Calculations on RbSnAs (space group P3m1) with PET-MAD-S 1.6 (machine-learned potential) (remark: without LO-TO splitting) yield a highest Γ-point phonon frequency of 199 cm⁻¹.
With r2SCAN, we obtain for TiNbAu (space group P4/nmm) (remark: without LO-TO splitting) a highest Γ-point phonon frequency of 247 cm⁻¹.
Calculations on Al5N3PAs (space group Imm2) with r2SCAN (remark: without LO-TO splitting) yield a highest Γ-point phonon frequency of 669 cm⁻¹.
With PET-MAD-S 1.6 (machine-learned potential), we obtain for tetragonal AgGaS2 (+0.75% uniaxial strain along [001]) (remark: without LO-TO splitting) a highest Γ-point phonon frequency of 344 cm⁻¹. In the lab, unstrained AgGaS2 (I-42d) shows a highest zone-centre phonon of 368.3 cm⁻¹ (E(TO) mode).
Calculations on SnSe (space group R-3m) with BEEF-vdW (remark: doubtful: it relaxed to a cell whose proportions differ from the given one's by over 8%; without LO-TO splitting) yield a highest Γ-point phonon frequency of 198 cm⁻¹.
Calculations on orthorhombic TiPd martensite with PBEsol (remark: without LO-TO splitting) yield a highest Γ-point phonon frequency of 247 cm⁻¹.
With PBEsol, we obtain for Ti4Zn (space group I4/mmm) (remark: without LO-TO splitting) a highest Γ-point phonon frequency of 263 cm⁻¹.
With r2SCAN, we obtain for SrCa2As2 (space group P-3m1) (-1.2% biaxial strain in the (0001) plane) (remark: without LO-TO splitting) a highest Γ-point phonon frequency of 226 cm⁻¹.